ZrTa2C3 [I4/mmm]; GGA-PBEsol; volume: 11.5 Å³ per atom
CdCo2Ge [No. 225]; PET-OMat-S (machine-learned potential); E_form: 0.18 eV per atom
wurtzite InN [P63mc]; HSEsol; calculated minimum vertical band gap: 0.680 eV [experiment: band gap 0.7 eV (wurtzite, 298 K, approximate)]
Cu3Au-type Ir3Nb; r²SCAN+rVV10; volume: 14.9 Å³ per atom [experiment: volume 14.75 Å³/atom (diffraction)]